Computed values

Q: What does PET-MAD-S 1.6 (machine-learned potential) give for aluminum arsenate (AlAsO₄) (No. 216)?
A: The K0 is 115 GPa.
In experiments on AlAsO4 (low-quartz type, P3121), the bulk modulus is 36 GPa (single crystal, single-crystal X-ray diffraction in diamond-anvil cell).

Task: estimate the rev-vdW-DF2 result for Ge2Sb2Se5 (R3m).
Answer: K0 35 GPa

Q: What does DFT-PBEsol give for CaCu2AlS4 (I-42m)?
A: The K0 is 70 GPa.

Task: estimate the MACE-MPA-0 (machine-learned potential) result for YCuZn (No. 12).
Answer: K0 68 GPa